* AlGe₃Y₂ (space group Pnma, No. 62): linear response in r2SCAN electron-phonon mass enhancement parameter λ 0.75
* Ag₃Se₂TaTe₂ (space group Cmm2, No. 35): r2SCAN+rVV10 with independent particles and HSE06's gap variation of the optical absorption onset with polarisation 0.20 eV, ε∞ (IPA) 6.75, photovoltaic efficiency limit for an absorber thickness of 500 nm 9.2 %, α(589 nm) 0.00 per μm
* Bi₂O₅Ti (space group Cmc2₁, No. 36): an optimally tuned hybrid (PBE-based, with a spin-orbit correction) calculated band gap indirectness (E_dir − Eg) from the optimally tuned hybrid 0.02 eV
* AlCuSe₄Zn₂ (space group I-42m, No. 121): ensemble Monte Carlo (on r2SCAN's valleys corrected by HSE06) mean electron velocity over the first 50 nm of travel (E = 100 kV/cm) 3.28 10⁷ cm/s, electron drift velocity vd at E = 100 kV/cm 0.92 10⁷ cm/s
* Hf₃Ni₃Sb₄ (space group I-43d, No. 220): Boltzmann equation in the hybrid HSE06 max-to-min anisotropy ratio of the phonon thermal conductivity at 300 K from HSE06 BTE calculations 1.00, lattice thermal conductivity along the least conductive direction at 300 K (BTE, HSE06) 3.13 W/m-K, mode-averaged phonon linewidth normalized by frequency at 300 K with the HSE06 hybrid functional 0.9 %, average κL at 300 K (HSE06, BTE) 3.13 W/m-K; vs experimental value: thermal conductivity = 2.7 W/(m K) (polycrystal, 295 K, measured total thermal conductivity)
* alumotantite (aluminum orthotantalate): r2SCANh calculated minimum direct band gap 4.86 eV, calculated E_gap with SO coupling 4.78 eV, mass per unit volume 7.57 g/cm³, energy above the convex hull of competing phases -28 meV/atom; vs experimental value: density = 7.47 g/cm³ (alumotantite)
* AlKTe₂ (space group I4/mcm, No. 140): r²SCAN net magnetization 0.0 μB per atom
* AgAsCa (space group Pnma, No. 62): Boltzmann equation in r2SCAN relative coherence contribution to the lattice thermal conductivity at 300 K (BTE, r2SCAN) 21.00 %, lattice thermal conductivity anisotropy κ_max/κ_min at 300 K (r2SCAN) 1.34, smallest principal value of the lattice thermal conductivity tensor at 300 K calculated with the r²SCAN functional 1.00 W/m-K, r2SCAN average phonon linewidth-to-frequency ratio at 300 K 4.4 %, mean κ_lat at T = 300 K obtained by solving the phonon Boltzmann equation with r2SCAN force constants 1.13 W/m-K
* sodium zinc orthosilicate (space group Pc, No. 7): r2SCAN+rVV10 bulk modulus B 87 GPa
* ThY₂ (space group R-3m, No. 166): r²SCAN bulk modulus B 46 GPa
* Ag₂GeTe₄Zn (space group I-4, No. 82), start: r²SCAN: GW (G₀W₀@r2SCAN) calculated bandgap 0.8 eV
* Ca2AlF7 (space group Pnma): r2SCAN+rVV10 frequency of the softest optical mode at the Brillouin-zone center 61 1/cm, highest phonon frequency at Γ with the non-analytical term correction 713 1/cm